{"compound": "HPbSeBr", "space_group": "C2/m", "system": "I substituting for Br, 1 in 6", "method": "HSE06", "calculated widest gap near the Fermi level [eV]": 2.370, "calculated gap between filled and empty levels [eV]": 2.370}
{"compound": "tetragonal In2ZnLaMg", "space_group": "I-4m2", "method": "r2SCAN", "lattice constant a [Å]": 4.530, "lattice constant c [Å]": 12.07}
{"compound": "Ni3Ti-type Pt3Ti", "system": "iron substituting for titanium (site 2 of 2), 1 in 8", "method": "PBEsol", "density of states within about 0.4 eV of the Fermi level [states/eV per atom]": 0.586, "spin polarisation near the Fermi level [%]": -17.56, "net spin moment of the cell [μB]": 4.787, "largest spin moment on one atom [μB]": 3.392}
{"compound": "monoclinic InAlGa6Se4S4", "space_group": "Cm", "method": "rev-vdW-DF2", "calculated band gap [eV]": 1.08}
{"compound": "tetragonal Al2La3Mg(110) surface", "space_group": "P4/mmm", "system": "7.9 Å film", "method": "PBEsol", "surface energy [J/m²]": 0.95}
{"compound": "tetragonal ZnCd2SeTe2(100) surface", "space_group": "I-4m2", "system": "6.6 Å film", "method": "rVV10", "remark": "doubtful: it includes the strain energy of another functional's geometry", "surface energy [J/m²]": 0.42}
{"compound": "cubic SnNb3", "system": "titanium substituting for niobium, 1 in 24", "method": "HSE06", "remark": "doubtful: the cells may differ in a second way, such as a distortion that only some of them made, so their differences needn't come from the stated change", "density of states within about 0.4 eV of the Fermi level [states/eV per atom]": 0.846}
{"compound": "tetragonal AuCuCs2I6", "space_group": "I4/mmm", "method": "r²SCAN+D4", "remark": "doubtful: it includes the strain energy of another functional's geometry", "formation energy [eV per atom]": -1.02}
{"compound": "tetragonal SnIr2LaSb(100) surface", "space_group": "P4/nmm", "system": "8.8 Å film", "method": "r²SCAN+SOC", "density of states within about 0.2 eV of the Fermi level [states/eV per atom]": 0.598}
{"compound": "UCu5", "space_group": "F-43m", "system": "neutral Cu-on-U antisite, 24-atom cell", "method": "r2SCAN", "remark": "doubtful: the cells may be in different spin or electronic states, so their differences needn't come from the stated change", "net spin moment of the cell [μB]": 7.356}
{"compound": "UAs", "space_group": "Fm-3m", "system": "La substituting for U, 1 in 16", "method": "PBEsol", "density of states within about 0.4 eV of the Fermi level [states/eV per atom]": 2.770, "spin polarisation near the Fermi level [%]": 72.43, "largest spin moment on one atom [μB]": 1.905}
{"compound": "tetragonal ZrS", "space_group": "P4/nmm", "system": "palladium substituting for zirconium, 1 in 16", "method": "LDA", "remark": "doubtful: the cells may differ in a second way, such as a distortion that only some of them made, so their differences needn't come from the stated change", "density of states within about 0.4 eV of the Fermi level [states/eV per atom]": 0.529}
{"compound": "monoclinic BiAgSrSe3", "space_group": "P21/m", "system": "neutral vacant selenium site (next to 1 Ag, 2 Bi and 3 Sr), 24-atom cell, from the pure elements", "method": "PET-MAD-S 1.6 (machine-learned potential)", "formation energy [eV]": 2.28}
{"compound": "hexagonal PdBaP", "space_group": "P-6m2", "system": "neutral palladium-on-phosphorus antisite defect, 24-atom cell, from the pure elements", "method": "r2SCAN", "formation energy [eV]": 1.80}
{"compound": "ZrTi3C2S2", "space_group": "P3m1", "system": "neutral S vacancy (next to 6 Ti), 32-atom cell", "method": "PBEsol", "density of states within about 0.4 eV of the Fermi level [states/eV per atom]": 0.345}
{"compound": "tetragonal ZnZr5(110) surface", "space_group": "P4/mmm", "system": "8.9 Å film", "method": "optB88-vdW", "remark": "doubtful: it includes the strain energy of another functional's geometry", "surface energy [J/m²]": 1.61}
{"compound": "orthorhombic ZnGeN2", "space_group": "Pna21", "system": "Nb substituting for Zn, 1 in 8", "method": "HSE06", "remark": "doubtful: the moment doesn't fit the electron count, so bands are partly filled on this k-mesh", "calculated widest gap near the Fermi level [eV]": 3.007, "calculated gap between filled and empty levels [eV]": 0.000, "net spin moment of the cell [μB]": 1.25, "largest spin moment on one atom [μB]": 0.705, "experiment": "ZnGeN2 (Pna21): band gap 3.4 eV (vapor-liquid-solid grown, photoluminescence)"}
{"compound": "trigonal Mo3W2Ta4(10-10) surface", "space_group": "P-3m1", "system": "7.8 Å film", "method": "r2SCAN", "work function [eV]": 4.05}
{"compound": "monoclinic BiSb3Te3", "space_group": "C2/m", "system": "selenium substituting for tellurium (next to 3 Sb), 1 in 18", "method": "vdW-DF3-opt1", "calculated gap between filled and empty levels [eV]": 0.000}
{"compound": "monoclinic Ni2Co2Ru(100) surface", "space_group": "C2/m", "system": "10.8 Å film", "method": "r2SCAN", "density of states within about 0.2 eV of the Fermi level [states/eV per atom]": 1.061, "spin polarisation near the Fermi level [%]": -51.44, "largest spin moment on one atom [μB]": 1.940}
{"compound": "monoclinic Ga2In3Sc3N8", "space_group": "Cm", "system": "neutral vacant nitrogen site (site 5 of 8), 48-atom cell, from the pure elements", "method": "r2SCAN", "formation energy [eV]": 2.74}
{"compound": "Ca3Pt2Rh2Ge4", "space_group": "C2/m", "system": "Sn substituting for Ge (3-fold site), 1 in 12", "method": "MACE-MPA-0 (machine-learned potential)", "substitution energy [eV]": 0.37}
{"compound": "trigonal ordered In0.75Al0.25N", "space_group": "P3m1", "method": "HISS", "calculated widest gap near the Fermi level [eV]": 1.565, "calculated gap between filled and empty levels [eV]": 1.565}
{"compound": "elpasolite BiAgCs2Cl6", "system": "potassium substituting for silver, 1 in 4", "method": "r2SCAN", "lattice constant a [Å]": 10.90, "mean distance from the doped site to its 6 nearest neighbours [Å]": 2.911, "change in volume per atom [%]": 2.555}
{"compound": "tetragonal Al2Pd9Ti", "space_group": "P4/mmm", "system": "neutral palladium-on-aluminum antisite defect, 48-atom cell", "method": "r2SCAN", "density of states within about 0.4 eV of the Fermi level [states/eV per atom]": 0.686}
{"compound": "trigonal Hf3S4Se2", "space_group": "P31m", "system": "sheet, 1 layer", "method": "r²SCAN+D3(BJ)", "electron affinity [eV]": 4.96}
{"compound": "orthorhombic Pd3Cs2S4", "space_group": "Fmmm", "method": "PET-OMat-S (machine-learned potential)", "volume [Å³ per atom]": 28.0, "experiment": "Pd3Cs2S4 (C2/m): volume 25.94 Å³/atom (diffraction)"}
{"compound": "orthorhombic AgKF3(100) surface", "space_group": "Pnma", "system": "9.2 Å film", "method": "HISS", "work function [eV]": 6.80}
{"compound": "cubic NiScLiSi", "space_group": "F-43m", "method": "HSE06", "calculated widest gap near the Fermi level [eV]": 0.940, "calculated gap between filled and empty levels [eV]": 0.940}
{"compound": "tetragonal VGe2", "space_group": "I4/mmm", "system": "neutral oxygen at an interstitial site, 27-atom cell, V-rich", "method": "LDA", "remark": "doubtful: it includes the strain energy of another functional's geometry", "formation energy [eV]": 0.99}
{"compound": "Sn6Ge3Si", "space_group": "Cm", "system": "neutral Sn vacancy (site 2 of 6), 30-atom cell, from the pure elements", "method": "r2SCAN", "formation energy [eV]": 1.49}
{"compound": "SnSi2As4", "space_group": "P-42m", "method": "r2SCAN", "lattice constant a [Å]": 5.405, "lattice constant c [Å]": 5.718}